Computed values

| Formula | Symmetry | Case | Method | Remark | Top optical phonon [cm-1] | experimental value |
|---|---|---|---|---|---|---|
| Ta₅V₅N₁₂ | #150 | - | MACE-MPA-0 (machine-learned potential) | without LO-TO splitting | 609 | - |
| Ga₂AlB₂N₅ | #44 | -3.6% equibiaxial strain in (001) | rVV10 | without LO-TO splitting | 1018 | - |
| B2 RbCl | - | +3% equibiaxial strain in (111) | PBEsol | without LO-TO splitting | 114 | RbCl (Fm-3m): highest zone-centre phonon = 118 cm⁻¹ (film, far-infrared transmission) |
| Li₂HfO₃ | #12 | +3% biaxial strain in (001), no Poisson relaxation | LDA | without LO-TO splitting | 633 | - |
| ScTaO4 | Pnc2 | - | MACE-MPA-0 (machine-learned potential) | without LO-TO splitting | 825 | - |
| perovskite-type LaRh₃B | - | - | MACE-MPA-0 (machine-learned potential) | without LO-TO splitting | 413 | - |
| Al₄P₂AsSb | #111 | - | GFN1-xTB (tight binding) | without LO-TO splitting | 392 | - |
| hcp Ru | #194 | pressurized to 8 GPa | r2SCAN | without LO-TO splitting | 276 | - |
| ordered Si₀.₅Ge₀.₅ | #119 | -2.4% biaxial strain in (001), no Poisson relaxation | PBEsol | without LO-TO splitting | 498 | Si0.5Ge0.5 (diamond-type random alloy, Fd-3m): highest zone-centre phonon = 490 cm⁻¹ (film, 300 K, Raman scattering) |
| WSe2 | - | sheet | revPBE | without LO-TO splitting | 297 | - |
| LiAgF₂ | #123 | - | PBEsol | without LO-TO splitting | 353 | - |
| Cd₃CoS₄ | #38 | - | PET-OMat-S (machine-learned potential) | without LO-TO splitting | 296 | - |
| Cd₃Hg₃SSe₅ | #156 | - | PBEsol | without LO-TO splitting | 257 | - |
| CdSiCS | #156 | uniaxially strained by -1% along [0001] | PBEsol | without LO-TO splitting | 645 | - |
| NiO₂ | - | ultrathin sheet | WC | without LO-TO splitting | 657 | - |
| Si₃Ge₂Sn | #156 | +1% equibiaxial strain in (0001) | r2SCAN | without LO-TO splitting | 468 | - |
| geikielite (MgTiO₃) | - | pressurized to 5 GPa | PBEsol | without LO-TO splitting | 722 | MgTiO3 (R-3) at ambient pressure: highest zone-centre phonon = 714 cm⁻¹ (powder, 293 K, Raman spectroscopy) |
| ScCu₂InO₄ | #164 | +2% biaxial strain in (0001), no Poisson relaxation | PBEsol | without LO-TO splitting | 702 | - |
| GaAl₂PAs₂ | #44 | - | PBE | without LO-TO splitting | 414 | - |
| TiWCo₃Al₃ | #115 | - | PET-OMat-S (machine-learned potential) | without LO-TO splitting | 393 | - |
| ordered Hf₀.₅Zr₀.₅O₂ | #115 | -3% equibiaxial strain in (100) | r2SCAN | without LO-TO splitting | 701 | - |
| rutile HfO₂ | #136 | +2% equibiaxial strain in (001) | PBE | without LO-TO splitting | 742 | unstrained HfO2 (P21/c): highest zone-centre phonon = 773 cm⁻¹ (Raman scattering) |
| Pb₂SnNbO₆ | #123 | - | MACE-MPA-0 (machine-learned potential) | without LO-TO splitting | 586 | - |
| Pb3VO5 | I4/mcm | - | SevenNet-l3i5 (machine-learned potential) | doubtful: it relaxed to a cell whose proportions differ from the given one's by over 8%; without LO-TO splitting | 639 | - |